Calculated properties

DFT-HSE06 predicts that K4IBrCl2F4 (space group No. 38) has an average volume per atom of 25.3 A^3/atom. DFT-HSE06 predicts that NaBa2Sr2Ta3O12 (space group Fmmm) has an average volume per atom of 13.8 A^3/atom. DFT-PBEsol gives Ag3ScAl2O6 (space group C2/m) an average volume per atom of 11.8 A^3/atom. rVV10 predicts that AgBSe2 (space group P-1) has an average volume per atom of 24.6 A^3/atom. PET-OMat-S (machine-learned potential) predicts that Mg2SSe (space group No. 31) has an average volume per atom of 25.0 A^3/atom. DFT-PBEsol predicts that Ti2Mn3Te4 (space group No. 8) (remark: doubtful) has an average volume per atom of 19.8 A^3/atom. PET-OMat-S (machine-learned potential) predicts that Co3Ag3Cu (space group No. 160) has an average volume per atom of 14.1 A^3/atom. SevenNet-l3i5 (machine-learned potential) gives CoCu (space group No. 166) an average volume per atom of 11.4 A^3/atom. rSCAN gives ScIn3Si4O14 (space group R-3m) an average volume per atom of 9.4 A^3/atom. DFT-PBEsol predicts that LaPSe (space group No. 62) has an average volume per atom of 23.9 A^3/atom. r2SCAN+D3(BJ) gives MgBi2Te4 (space group No. 166) an average volume per atom of 32.5 A^3/atom. r2SCAN+SOC predicts that BaRhIrSn2 (space group No. 119) has an average volume per atom of 24.2 A^3/atom. rVV10 gives tetragonal antiperovskite Li2HOCl an average volume per atom of 11.7 A^3/atom. PET-OMat-S (machine-learned potential) predicts that Co4In4Sn2BiSb (space group No. 6) has an average volume per atom of 20.4 A^3/atom. DFT-r2SCAN predicts that dicalcium cuprate (Ca2CuO3) (space group No. 71) has an average volume per atom of 12.5 A^3/atom. Measurements on Ca2CuO3 (Immm) find a volume of 12.56 Å³/atom (diffraction). EAM (force field) predicts that Au2Cu (space group No. 139) has an average volume per atom of 14.9 A^3/atom. DFT-r2SCAN gives NbW2CrN2 (space group No. 99) an average volume per atom of 11.5 A^3/atom. DFT-PBEsol predicts that La4GeP2Se (space group No. 2) has an average volume per atom of 27.6 A^3/atom. DFT-PBEsol gives Cd2SeTe (space group No. 129) an average volume per atom of 24.8 A^3/atom. MACE-MPA-0+D3(BJ) (machine-learned potential) predicts that Zn2AlGa3Se8 (space group R-3m) has an average volume per atom of 21.4 A^3/atom. DFT-PBEsol gives Mg4Pd3Cu (space group C2/m) an average volume per atom of 15.5 A^3/atom. PET-OMat-S (machine-learned potential) predicts that NpTe (space group Fm-3m) has an average volume per atom of 30.2 A^3/atom. MS2 predicts that AlB2-type tungsten diboride (space group No. 191) has an average volume per atom of 8.7 A^3/atom. In experiments on it, the volume is 8.03 Å³/atom (diffraction). PET-OMAD-S (machine-learned potential) gives Lu6PS4 (space group No. 63) an average volume per atom of 19.6 A^3/atom. SOGGA predicts that HfTi2MoN4 (space group No. 10) has an average volume per atom of 9.9 A^3/atom. DFT-HSE06 predicts that BaGeAs2 (space group I-42d) has an average volume per atom of 28.5 A^3/atom. PET-OMat-S (machine-learned potential) gives NbMoCr4 (space group No. 216) an average volume per atom of 13.5 A^3/atom. SevenNet-l3i5 (machine-learned potential) gives Pt3Zn2 (space group No. 166) an average volume per atom of 15.0 A^3/atom. SevenNet-0 (machine-learned potential) predicts that ZrHf3TaCo (space group No. 44) has an average volume per atom of 19.6 A^3/atom. DFT-r2SCAN gives VNi2Zn (space group No. 65) an average volume per atom of 11.6 A^3/atom. DFT-HSE06 gives Rb2TeO2F4 (space group No. 87) an average volume per atom of 20.3 A^3/atom. DFT-r2SCAN gives Cu2HPS4 (space group No. 1) an average volume per atom of 16.8 A^3/atom.